Computed values

[r2SCAN0] ordered Al0.5In1.5O3 (R-3, no. 148): calculated E_g^dir = 4.458 eV
[PBE0@PBE] LuGaO3 (P63/mmc), -1.2% uniaxial strain along [1-100]: calculated E_g^dir = 5.595 eV
[HSE06@PBE] Mg5ZnO6 (Cmmm), +1% biaxial strain in the (001) plane: calculated E_g^dir = 5.456 eV
[PBE0@PBE] Al2O3 (R-3, no. 148), biaxial ε_∥ = +0.8%, (0001) plane: calculated E_g^dir = 8.144 eV [lab value: unstrained Al2O3 (R-3c): band gap 8.8 eV]
[PBEsol] MgZn2O3 (P63mc, no. 186): calculated E_g^dir = 1.236 eV [lab value: MgZn2O3 (alloy, P63mc): band gap 3.99 eV (film, optical transmission)]
[MS2] KTlSnF6 (P3m1): calculated E_g^dir = 4.965 eV
[HSE06@PBE] ordered Cd0.5Zn0.5Se0.25S0.25Te0.5 (P3m1, no. 156): calculated E_g^dir = 1.496 eV
[PW91] ordered Si0.5Ge0.5 (Imm2, no. 44), under uniaxial strain of -0.8% in the [100] direction: calculated E_g^dir = 0.453 eV